## BiInGa2O6 (space group R3)
DFT-LDA results
CBM effective mass: 0.43 m_0

## CuGaI4 (space group I-4), ε_biax = +0.75% in the (001) plane
GLLB-SC results
CBM effective mass: 0.79 m_0

## CsKPb2Br6 (space group P4/mmm)
PBE+D3 results
CBM effective mass: 0.19 m_0

## MgZnSi2N4 (space group Pc)
AM05 results
CBM effective mass: 0.35 m_0

## InGaP2 (space group Cm)
DFT (PBEsol) results
CBM effective mass: 0.08 m_0
measured: InGaP2 (alloy, F-43m): electron mass 0.092 m_e (film, optically detected cyclotron resonance)

## Ga4Se3S (space group P3m1), ε_biax = -2% in the (0001) plane
PBE+D3(BJ) results
CBM effective mass: 0.43 m_0

## GeZrO4 (space group P21/m)
DFT (PBE) results
CBM effective mass: 1.22 m_0

## GeSiO4 (space group C2), at 4 GPa
DFT (PBEsol) results
CBM effective mass: 0.53 m_0